DFT results

formula, symmetry, system, experimental value, functional, remark, result
SrIrNiSb₂, -, "(100) slab, about 11 Å thick (on the ordered crystal's own axes)", -, DFT (r2SCAN), -, work function 3.98 eV
monoclinic SrGe₂IBr₅, Cm, -, -, r2SCAN+rVV10, doubtful, m_e* 0.58 m_0
cubic PdAu₇, Fm3̄m, "Cd_Pd, 1 in 4", -, optPBE-vdW, -, "near-Fermi-level density of states (DOS, window half-width ≈ 0.4 eV) 0.300 states/eV per atom"
IrRhNi2Al4, P4/mmm, "(110) surface, 10.4 Å film", -, hybrid DFT (HSE06), -, calculated band-gap energy 0.00 eV
monoclinic Zr₃TiCo₂Ni₂Ge₄, Pm, -, -, HISS, -, "near-Fermi-level density of states (DOS, window half-width ≈ 0.4 eV) 0.370 states/eV per atom; E_mix (ref. Zr₂CoNiGe₂ and Ti₂CoNiGe₂, both Pmc21) 8.008 meV atom⁻¹"
scheelite-type CaMoO4, I41/a, "Ni substituting for Mo, 1 in 4", -, TM, doubtful: it includes the strain energy of another functional's geometry, substitutional energy 9.83 eV
hexagonal WSi2, P6222, "As substituting for Si, 1 in 18", -, DFT (PBEsol), -, substitutional energy 1.85 eV
tetragonal Sr₂Ti₂AsSbOF₂, I4mm, "(100) surface plane, 4.0 Å film", -, hybrid DFT (HSE06), -, calculated E_g^dir 0.518 eV
tetragonal IrGa₄Al, I4/mcm, "Sn_Ga, 1 in 16", -, SOGGA, doubtful, "near-Fermi-level density of states (DOS, window half-width ≈ 0.4 eV) 0.362 states/eV per atom"
rhombohedral K₂TlGaF₆, R3̄, "Cl_F, 1 in 18", -, hybrid DFT (HSE06), -, calculated width of the largest electronic gap close to E_F 5.931 eV; calculated energy separation between the highest filled and lowest empty states 5.931 eV
tetragonal Ag₂CuPS₄, I4̄, "(100) surface plane, 11.1 Å film", -, HSE03, -, calculated E_g^dir 2.746 eV
Hf4C3S, R-3m, "neutral Hf vacancy (3-fold site), 32-atom cell", -, HISS, -, "near-Fermi-level density of states (DOS, window half-width ≈ 0.4 eV) 0.099 states/eV per atom"
tetragonal FeCo₂Al₄, I4/mmm, -, -, DFT (LDA), -, "near-Fermi-level density of states (DOS, window half-width ≈ 0.4 eV) 0.507 states/eV per atom; largest local spin magnetic moment μ_spin 0.002 Bohr magnetons"
trigonal Hf₃NbAl₂C₂, P3m1, "neutral Cᵢ, 32-atom cell, from the pure elements", -, PET-OMAD-S (machine-learned potential), -, defect formation energy 0.72 eV
tetragonal Rb₂NaZrOF₅, I4mm, -, -, GAM, doubtful: it includes the strain energy of another functional's geometry, formation energy from the elements -3.05 eV atom⁻¹
trigonal Ti₁₀Sn₇, P3̄1m, "(101̄0) surface plane, 14.1 Å film", -, DFT (r2SCAN), -, surface energy γ 1.56 J/m2
BaZnO2, Cmcm, -, BaZnO2 (P3121): volume 16.84 Å³/atom (diffraction), DFT (r2SCAN), -, V/N 15.5 A^3/atom
monoclinic Y₄CoPd, C2/c, "(110) surface plane, 12.7 Å film", -, DFT (PBEsol), -, "near-Fermi-level density of states (DOS, window half-width ≈ 0.2 eV) 1.232 states/eV per atom"
tetragonal Cs₂Ga₃, I4/mmm, "(101) surface plane, 5.8 Å film", -, WC, -, calculated band-gap energy 0.32 eV
monoclinic SnPb₅SeTe₃S₂, Pm, -, -, hybrid DFT (HSE06), -, formation energy from the elements -0.45 eV atom⁻¹
chalcopyrite ZnSiP2, I-42d, "Fe substituting for Si, 1 in 8", -, hybrid DFT (HSE06), -, a-axis lattice constant 5.390 Å; lattice parameter c 10.44 Å; mean dopant–neighbour distance over the 4 closest atoms 2.172 Å; relative variation of the volume per atom -0.755 %
triclinic AlSeO₄F, P1̄, "neutral Fᵢ, 28-atom cell", -, DFT (PBEsol), -, total spin magnetic moment of the cell 1 Bohr magnetons; largest local spin magnetic moment μ_spin 0.506 Bohr magnetons
monoclinic Mg₃Al₂GeO₈, Cm, "neutral V_O (site 6 of 8), 28-atom cell", -, evGW0@r2SCAN, doubtful, calculated width of the largest electronic gap close to E_F 2.887 eV
YSO, Cmce, "neutral S vacancy, 36-atom cell, from the pure elements", -, DFT (r2SCAN), -, defect formation energy 0.12 eV
tetragonal Zr₈Zn₇Cu, I4/mmm, close pair, -, DFT (PBEsol), -, "near-Fermi-level density of states (DOS, window half-width ≈ 0.4 eV) 0.664 states/eV per atom"
tetragonal CoSn₂, I4/mcm, -, -, revTPSS, -, "near-Fermi-level density of states (DOS, window half-width ≈ 0.4 eV) 0.527 states/eV per atom"
orthorhombic RbHS, Cmcm, "(100) surface plane, 7.3 Å film", -, BLYP, -, E_vac − E_CBM 1.23 eV
orthorhombic TaWS₄, Pmmn, "two-dimensional (2D) nanosheet, 2 layers", -, r2SCAN+D3(BJ), -, avg. NN distance r_NN 2.420 Å; thickness between the outermost atoms 9.248 Å; average interlayer distance d 6.125 Å
trigonal La₂SnI₂, P3̄m1, "two-dimensional (2D) nanosheet, 3 layers", -, rVV10, -, energy of cleavage 0.26 J/m2
tetragonal LaRuIrB₂, I4̄m2, "(100) surface plane, 3.9 Å film", -, r2SCAN+SOC, -, work function 4.65 eV
MAX-phase Hf₂AlC, -, "(112̄0) surface plane, 4.9 Å film", -, HSE12, -, calculated band-gap energy 0.00 eV
hexagonal HfRuGa, P6̄2m, -, -, SevenNet-l3i5 (machine-learned potential), -, formation energy from the elements -0.61 eV atom⁻¹